Crystal & Space group & Case & Theory & Remark & Result & expt. \\
\hline
Sr4H4BrCl3 & I4mm & - & PBEsol & - & directional harmonic mean hole mass ⟨1/m$_h$*⟩⁻¹ 0.858 m_0; G$_{Hill}$ 24.50 GPa; Young's modulus (Voigt–Reuss–Hill average) 61.55 GPa; maximum zone-centre phonon frequency ω$_{max}$ of the modelled cell 948.1 1/cm; enthalpy of mixing ΔH$_{mix}$ from the P4/nmm end members SrHCl and SrHBr 5.623 meV per atom; Poisson's ratio from the Hill-averaged bulk and shear moduli 0.256 & - \\
B1 Ga2 P3 & P3m1 & - & PBE & - & directional harmonic mean hole mass ⟨1/m$_h$*⟩⁻¹ 0.232 m_0 & - \\
2H-SnS$_2$ & - & biaxial ε$_∥$ = +2%, (0001) plane & LDA & - & directional harmonic mean hole mass ⟨1/m$_h$*⟩⁻¹ 0.346 m_0 & - \\
C2 Hf1 Si1 & P3m1 & uniaxial strain ∥ [1$\bar{1}$00]: +3%, transverse dimensions constant & rSCAN & doubtful & directional harmonic mean hole mass ⟨1/m$_h$*⟩⁻¹ 2.203 m_0 & - \\
tetragonal PbTiO$_3$ & P4mm & (001)-plane biaxial strain: +2%, cell clamped out of plane & vdW-DF2 & - & directional harmonic mean hole mass ⟨1/m$_h$*⟩⁻¹ 0.560 m_0 & - \\
matlockite (PbFCl) & P4/nmm & - & PBE & doubtful & directional harmonic mean hole mass ⟨1/m$_h$*⟩⁻¹ 1.514 m_0 & - \\
Al1 Ga1 In1 P3 & P3m1 & - & PBEsol & - & directional harmonic mean hole mass ⟨1/m$_h$*⟩⁻¹ 0.237 m_0 & - \\
Mg2 O3 Zn1 & I4/mmm & biaxial ε$_∥$ = +2.25%, (001) plane & PBE & - & directional harmonic mean hole mass ⟨1/m$_h$*⟩⁻¹ 0.893 m_0 & - \\
zinc-blende CdTe & F-43m & +1.2% biaxial strain in the (001) plane & PBE & - & directional harmonic mean hole mass ⟨1/m$_h$*⟩⁻¹ 0.124 m_0; E$_{strain}$ 1.204 meV per atom; average in-plane normal stress (+ tensile, − compressive) 0.441 GPa & unstrained CdTe (F-43m): hole mass 0.72 mₑ (of the heavy hole) \\
rock-salt SrSe & Fm-3m & - & PBEsol & - & directional harmonic mean hole mass ⟨1/m$_h$*⟩⁻¹ 0.405 m_0; G$_{Hill}$ 29.44 GPa; Young's modulus (Voigt–Reuss–Hill average) 72.92 GPa; C$_{11}$ 108.5 GPa; C$_{12}$ 15.46 GPa & - \\
CaAlSiH & P3m1 & - & rev-vdW-DF2 & - & directional harmonic mean hole mass ⟨1/m$_h$*⟩⁻¹ 0.317 m_0 & - \\
3C-SiC & F-43m & +1% biaxial strain in the (110) plane & revPBE+D3 & - & directional harmonic mean hole mass ⟨1/m$_h$*⟩⁻¹ 0.504 m_0; E$_{strain}$ 3.709 meV per atom; average in-plane normal stress (+ tensile, − compressive) 5.534 GPa & unstrained SiC (3C, F-43m): hole mass 0.45 m_e \\